First-principles data

Formula	Space group	Case	Theory	Result	measured
DyPt2Sb	P63/mmc	-	DFT (PBE)	density 13.54 g/cm³; energy above competing phases 83 meV/atom; states at Fermi level 0.72 per eV per atom	-
La3MnI3	P21/m	-	DFT (PBE)	largest atomic moment 2.85 μB; magnetisation 0.09 T; size of the spin polarisation at Fermi level 12 %; lead of parallel spins over the best other order 5 meV per magnetic atom	-
Sr2FeSnO6	I4/m	-	r²SCAN+U	energy of formation -2.35 eV/atom	-
Mn2O3 (dimanganese trioxide)	R-3	-	r²SCAN+U	volume 10.3 Å³/atom	Mn2O3 (Ia-3): volume = 10.48 Å³/atom (diffraction)
FeTaO4 (iron orthotantalate)	Cmmm	-	r²SCAN+U	shear modulus 104 GPa; Young's modulus 269 GPa	-
Cu2Be	P4122	treated as non-magnetic	r2SCAN meta-GGA	energy of formation -0.01 eV/atom	-
delta-lithium metaaluminate	-	-	r²SCANh	energy of formation -2.96 eV/atom	LiAlO2 (γ, P41212): formation enthalpy = -1188.7 kJ/mol (298.15 K, solution calorimetry)
NaCdSb	P4/nmm	-	r2SCAN meta-GGA	energy of formation -0.43 eV/atom	-
Ba2CoTiO6	P-3m1	-	r²SCAN+U	density 5.66 g/cm³; energy above competing phases 71 meV/atom	-
Rb2O2 (dirubidium peroxide)	P63/mmc	treated as non-magnetic	r2SCAN meta-GGA	energy of formation -1.06 eV/atom	Rb2O2 (Immm): formation enthalpy = -472 kJ/mol (298 K)
zinc-blende ZnSe	F-43m	-	r²SCANh	computed least direct gap 2.47 eV; density 5.27 g/cm³; energy above competing phases -553 meV/atom	band gap = 2.67 eV (zincblende), density = 5.27 g/cm³ (Irtran 4)
CsSn	C2/c	-	r2SCAN meta-GGA	volume 49.4 Å³/atom	CsSn (I41/acd): volume = 45.51 Å³/atom (295 K, diffraction)
GdBN2	R-3m	-	DFT (PBE)	energy of formation -1.30 eV/atom	-
Be2ZrSiN4	I-42m	-	r2SCAN meta-GGA	net moment 0.00 μB/atom	-
NaCuMgTe2	R3m	-	HSE06 hybrid DFT	computed band gap 1.75 eV	-
TaVGeC	P63mc	-	DFT (PBE)	volume 13.2 Å³/atom	-
MnCoB	Pnma	-	r2SCAN meta-GGA	density 7.25 g/cm³; energy above competing phases 56 meV/atom; cohesive energy 5.04 eV/atom; states at Fermi level 0.48 per eV per atom	-
Fe3Co3Si2	Pn-3m	-	r²SCAN+rVV10	density 7.72 g/cm³; energy above competing phases -16 meV/atom; cohesive energy 5.32 eV/atom; states at Fermi level 0.18 per eV per atom	-
Sc2Ti2MnRh5	R-3m	-	r2SCAN meta-GGA	energy of formation -0.88 eV/atom	-
SrB2C2	P4/mbm	-	r2SCAN meta-GGA	net moment 0.00 μB/atom	-
Rb3Co3F14	C2/m	-	r²SCAN+U	volume 17.7 Å³/atom	-
FeO(OH) (iron(III) oxide-hydroxide)	P31m	-	r²SCAN+U	volume 8.4 Å³/atom	FeO(OH) (Cmc21): volume = 9.32 Å³/atom (diffraction)
B20 rhodium monosilicide	-	-	DFT (PBE)	energy of formation -0.79 eV/atom	formation enthalpy = -122.17 kJ/mol
D022-TiGa3	I4/mmm	-	r2SCAN meta-GGA	computed band gap 0.00 eV	band gap = 0 eV (tetragonal, a metal, no gap)